defect chalcopyrite HgGa2S4 (space group I-4) by CHGNet 0.3.0 (machine-learned potential) → mean atomic volume 24 Å³ per atom; vs experiment: volume = 22.21 Å³/atom (diffraction)